NbS2 (P63/mmc), sheet, 1 layer
functional: DFT (LDA)
workfunction: 6.3 eV

rutile VO2 (P42/mnm), (001) surface, 7.0 Å film
functional: DFT-PBE
workfunction: 4.7 eV
expt.: VO2 (P21/c): work function = 4.81 eV

hexagonal Ag<sub>2</sub>O(11-20) surface (P-3m1), 7.7 Å film
functional: DFT-PBEsol
workfunction: 5.2 eV

CuSnO2 (P4mm), sheet, 2 layers
functional: LDA+U
remark: doubtful
workfunction: 5.4 eV

MoC, (10-10) slab, about 8 Å thick, with P for the outermost C
functional: RPBE
workfunction: 4.8 eV

IrAl<sub>3</sub>(111) surface (Pm-3m), 8.9 Å film
functional: DFT-r2SCAN
workfunction: 4.5 eV

ordered W<sub>0.5</sub>Mo<sub>0.5</sub>Ge<sub>0.5</sub>Si<sub>1.5</sub>(010) surface (Amm2), 6.8 Å film
functional: vdW-DF-cx
workfunction: 4.4 eV

Nb2VSn (Ama2), (010) surface, 7.3 Å film
functional: DFT (LDA)
workfunction: 4.5 eV

ThCr2Si2-type BaNi<sub>2</sub>As<sub>2</sub>(101) surface, 11.6 Å film
functional: DFT-PBE
workfunction: 4.1 eV

RuGeO<sub>4</sub>(010) surface (Cmmm), 9.5 Å film
functional: DFT-PBEsol
workfunction: 6.2 eV

Zr2Fe (I4/mcm), (101) surface, 10.4 Å film
functional: DFT-PBEsol
workfunction: 3.8 eV

NiPdSi2 (Pmn21), (100) surface, 6.8 Å film
functional: AM05
workfunction: 4.5 eV

β′-AuZn(110) surface, 11.2 Å film
functional: WC
workfunction: 5.0 eV

CoNiSi<sub>2</sub>(010) surface (Pmc2<sub>1</sub>), 17.5 Å film
functional: DFT-PBE
workfunction: 4.2 eV

ordered Zr<sub>0.5</sub>Ti<sub>0.5</sub>Si(100) surface (Pmn2<sub>1</sub>), 5.6 Å film
functional: DFT-PBEsol
workfunction: 3.9 eV

orthorhombic NiGe(100) surface, 10.8 Å film
functional: DFT-PBEsol
workfunction: 4.7 eV

RuRhCoAl3 (Amm2), (010) surface, 8.3 Å film
functional: DFT-r2SCAN
workfunction: 4.8 eV

α-WP<sub>2</sub>(100) surface, 14.9 Å film
functional: rev-vdW-DF2
workfunction: 4.9 eV

TiVWN<sub>3</sub>(010) surface (Amm2), 7.1 Å film
functional: DFT-PBE
workfunction: 4.1 eV

YbTe, (001) film, about 12 Å thick
functional: DFT-PBEsol
workfunction: 3.2 eV

Bi3Se4, sheet
functional: DFT-PBE
workfunction: 4.6 eV

D019 Mg<sub>3</sub>Sn(0001) surface, 12.9 Å film
functional: DFT (LDA)
workfunction: 3.8 eV

rock salt TiC(001) surface (Fm-3m), 10.7 Å film
functional: DFT-r2SCAN
workfunction: 4.6 eV
expt.: work function = 3.8 eV ((001) face, experiment quoted from Oshima et al.)

TlBi<sub>2</sub>(11-20) surface (P6/mmm), 8.6 Å film
functional: DFT-r2SCAN
workfunction: 3.9 eV

ZrSeTe (P-3m1), 2D form, 3 layers
functional: DFT (LDA)
workfunction: 5.2 eV

Ni (Fm-3m), (111) surface, 4.1 Å film
functional: DFT-r2SCAN
workfunction: 5.0 eV
expt.: work function = 5.35 eV (fcc, single crystal, (111) face, photoemission)

CoPd(11-20) surface (R-3m), 5.4 Å film
functional: DFT-PBE
workfunction: 4.5 eV

ε-Au<sub>3</sub>In(100) surface, 7.1 Å film
functional: DFT-PBE
workfunction: 4.6 eV

ScN, (110) slab, about 10 Å thick, with Ta for the outermost Sc
functional: DFT-PBEsol
workfunction: 4.1 eV

CoNiGeSi(110) surface (Pmm2), 8.9 Å film
functional: DFT-r2SCAN
remark: doubtful: the cells may differ in a second way, such as a distortion that only some of them made, so their differences needn't come from the stated change
workfunction: 4.8 eV

rock salt LaSb(110) surface, 9.1 Å film
functional: DFT-PBE
workfunction: 3.5 eV

ScGa2Al3N6 (C2/m), (010) surface, 4.5 Å film
functional: DFT-PBE
workfunction: 4.7 eV